We ran revPBE on trigonal Li2ScAlO4 [P-3m1, No. 164] and found that its volume is 12 Å³ per atom.
We ran GFN1-xTB (tight binding) on SiGe [P-3m1] and found that its volume is 23 Å³ per atom.
We ran GGA-PBE on hexagonal Ag6CTe [P-6m2, No. 187] and found that its volume is 20 Å³ per atom.
When CrN [P63/mmc] is calculated with GGA-PBE, the volume is 8 Å³ per atom. Experimentally, CrN (Fm-3m) has a volume of 8.92 Å³/atom (diffraction).
When orthorhombic Al3GaN2As2 [Fmm2, No. 42] is calculated with GGA-PBE, the volume is 16 Å³ per atom.
We ran GGA-PBEsol on TiCuAl [P3m1] and found that its volume is 14 Å³ per atom.
When cubic perovskite BaZrO3 (at p = 3 GPa) is calculated with DFT-LDA, the volume is 14 Å³ per atom. In the lab, BaZrO3 (Pm-3m) at ambient pressure shows a volume of 14.73 Å³/atom (diffraction).
When CsCl-type LiAg [Pm-3m] is calculated with GGA-PBE, the volume is 16 Å³ per atom. When it is measured, the volume is 15.90 Å³/atom (diffraction).